Relaxed structures from a DFT study of BAs (F-43m) with Si on 6.25% of the B sites (2.3×10²¹ cm⁻³); periodic array of neutral dopants, at the undoped r2SCAN lattice

They can include metastable forms, forms that only their symmetry keeps from distorting, and reference structures, such as a clean host or a free molecule. Many lattices were held, and may come from another functional.

A doped cell (B15SiAs16), relaxed in r2SCAN on the undoped crystal's lattice:
{"group": "I-43m", "cell": {"a": 9.569}, "sites": [["As", "8c", 0.1373, 0.1373, 0.1373], ["As", "24g", 0.1233, 0.1233, 0.6247], ["B", "6b", 0, 0, 0.5], ["B", "24g", 0.0006, 0.2534, 0.7466], ["Si", "2a", 0, 0, 0]]}
